DFT results

formula & space group & case & expt. & theory & remark & result \\
\hline
rhombohedral gallium trifluoride & - & - & band gap 9.6 eV (rhombohedral) & HSE06@PBE & - & calculated band gap 7.33 eV \\
Si5C4Ge & I-4 & - & - & PET-OMAD-S+D3(BJ) (machine-learned potential) & - & formation energy -0.04 eV per atom \\
wurtzite cadmium telluride & - & - & CdTe (phase not stated): bulk modulus 42.4 GPa (298 K, adiabatic, from measured elastic constants) & r2SCAN+D3(BJ) & - & bulk modulus 42 GPa \\
VCo2Ni13Ga4 & P4/mmm & - & - & PBE & - & formation energy -0.26 eV per atom \\
Ba2Zn3As2O2 & I4/mmm & - & a = 4.22 Å & PBEsol & - & density 6.487 g/cm³; mean distance to the nearest neighbour 2.426 Å; lattice constant a 4.143 Å \\
In$_{2}$GaAlAs$_{4}$ & No. 160 & - & - & B3LYP & - & calculated band gap 0.93 eV \\
TaW$_{2}$Mo$_{3}$N$_{6}$ & No. 156 & +0.75% biaxial strain in the (11-20) plane & - & rSCAN & - & density of states within about 0.4 eV of the Fermi level 0.654 states/eV per atom \\
In$_{2}$Ga$_{3}$AlAs$_{6}$ & No. 1 & - & - & PET-OMAD-S (machine-learned potential) & - & volume 24.5 Å³ per atom \\
Sc$_{3}$Ru$_{2}$ & No. 176 & - & - & PBE & - & formation energy -0.28 eV per atom \\
MnFe$_{2}$Co$_{2}$Ni$_{7}$ & No. 115 & - & - & MACE-MPA-0 (machine-learned potential) & - & shear modulus (Hill average) 99.99 GPa; Young's modulus (Hill average) 255.6 GPa; elastic constant C11 282.4 GPa; elastic constant C12 142.5 GPa; elastic constant C13 150.8 GPa; elastic constant C33 276.2 GPa \\
As$_{4}$SeS & No. 156 & - & - & rev-vdW-DF2 & - & density 5.298 g/cm³; mean distance to the nearest neighbour 2.585 Å; lattice constant a 3.704 Å; lattice constant c 21.67 Å; mean distance from the As site to its first shell of neighbours 2.760 Å \\
SiSn & No. 44 & - & - & AM05 & - & calculated band gap 0.00 eV \\
CoCrCl6 & - & sheet & - & LDA & - & net magnetic moment 0.38 μB per atom \\
BaFe$_{2}$HfO$_{6}$ & No. 123 & - & - & revPBE & doubtful: it includes the strain energy of another functional's geometry & formation energy -1.72 eV per atom \\
bcc iron & No. 229 & +4.5% biaxial strain in the (111) plane, other dimensions held & unstrained Fe (Im-3m): saturation moment per atom 2.22 μB (ground state) & LDA & - & net magnetic moment 2.36 μB per atom \\
Cu$_{2}$InScO$_{4}$ & No. 164 & on the lattice of Cu2InAlO4 & - & r2SCANh & - & calculated smallest direct gap 2.778 eV \\